Computed values

WP2 (space group C2/m) / PBEsol / mean W-site bond distance (CN = 11): 2.671 Å
BaSrTi2O6 (space group P4/mmm, tetragonal), +1.2% isotropic strain within the (100) plane / revPBE (remark: doubtful) / harmonic mean of the directional hole effective masses: 1.216 m_0
TaVS5 (space group Pmm2) / LDA / maximum first-shell V–neighbour separation r_max: 2.484 Å
Sn2S2SeTe (space group P3m1, trigonal), ordered, space group P3m1, 20% unlike pairs / PBE+D3(BJ) / density of states within about 0.4 eV of the Fermi energy: 0.266 states/eV per atom / configurational energy relative to the ordered P3m1 structure containing 40% unlike pairs: -2.189 meV/atom
NiSb2Te4, sheet, +2% biaxial strain in its plane / PET-OMat-S (machine-learned potential) / strain-induced change in total energy: 5.289 meV/atom / average in-plane stress (tensile positive): 1.920 N/m
RbH (space group Fm-3m), on the lattice of CsH / PBEsol / static k value: 13
tetrataenite (NiFe) / PBE / unit-cell parameter a: 2.516 Å / lattice constant c: 3.573 Å / calculated density: 8.410 g/cm³ / ⟨d_NN⟩: 2.516 Å / min. Fe–1NN distance: 2.516 Å / maximum first-shell Fe–neighbour separation r_max: 2.521 Å; vs experiment: a = 2.533, c = 3.582 Å (tetrataenite, tetraauricupride type, primitive tetragonal cell, Z=1); NiFe (tetrataenite, P4/mmm): density 8.275 g/cm³ (calculated from cell)
olivine-type Mg2SnS4, [010] axis strained by +2.4%, remaining dimensions unchanged / HSE06@PBE / computed E_g^dir: 3.053 eV; vs experiment: unstrained Mg2SnS4 (orthorhombic, Pnma): band gap 2.05 eV (approximate)
NaTiO2 (space group R3m, rhombohedral) / r²SCAN / calculated density: 4.037 g/cm³ / ⟨d_NN⟩: 2.128 Å / unit-cell parameter a: 2.953 Å / lattice constant c: 16.80 Å / mean Na-site bond distance (CN = 6): 2.367 Å
Ti4Hf4CN7 (space group Amm2, orthorhombic), external pressure of 5 GPa / PBE+rVV10L / density of states within about 0.4 eV of the Fermi energy: 0.327 states/eV per atom
IrNi2 (space group I4/mcm, tetragonal) / revPBE / magnetic moment per atom: 0.3 μB/atom
KSrCO3F (space group P-6m2, hexagonal), ε_[0001] = +1.5%, uniaxial / HSE06@PBE / computed bandgap energy: 5.9 eV; vs experiment: unstrained KSrCO3F (P-6m2): optical gap 6.36 eV (single crystal, UV transmission cut-off wavelength)
TiTaNbRu3 (space group Pmm2, orthorhombic) / PBEsol / density of states within about 0.4 eV of the Fermi energy: 0.790 states/eV per atom
In4NPAs2 (space group Cm, monoclinic) / PBE / formation energy from the elements: 0.0 eV per atom
LaYTa2O8 (space group C2, monoclinic), +1.5% isotropic strain within the (001) plane / SevenNet-0 (machine-learned potential) / atomic volume: 14 Å3/atom
In2AlN3 (space group Immm) / PBEsol / bulk modulus B: 198 GPa
YGe2NbO8 (space group I-4), +1% uniaxial strain along [100] / PBEsol / lattice constant c: 10.65 Å / calculated density: 5.963 g/cm³ / ⟨d_NN⟩: 1.844 Å / min. O–1NN distance: 1.777 Å / maximum first-shell O–neighbour separation r_max: 1.792 Å / average lateral strain: -0.322 %
Sn2HfTiO6 (space group I4mm, tetragonal) / WC (remark: doubtful: it includes the strain energy of another functional's geometry) / formation energy from the elements: -2.4 eV per atom
CaHg2As2 (space group I4/mmm, tetragonal) / LDA (remark: doubtful: it relaxed to a cell whose proportions differ from the given one's by over 8%) / atomic volume: 23 Å3/atom
ordered AlTe0.5Se0.5 (space group R3m, rhombohedral) / MACE-MPA-0+D3(BJ) (machine-learned potential) (remark: without LO-TO splitting) / top zone-centre optical mode: 402 cm^-1
Zn3S2Se (space group C222, orthorhombic), ε_[010] = -2.4%, uniaxial / PET-MAD-S 1.6+D3(BJ) (machine-learned potential) / atomic volume: 18 Å3/atom
V3Fe3Sn2 (space group P-6m2, hexagonal), ε_[0001] = +3%, uniaxial / PBE / magnetic moment per atom: 0.8 μB/atom
SrTiO3 (space group P4mm, tetragonal), -0.8% isotropic strain within the (001) plane / PBEsol / relative change in the (001) interplanar spacing: 0.799 %
ZrTiSiGe (space group Pm, monoclinic), external pressure of 4 GPa / PBEsol / atomic volume: 16 Å3/atom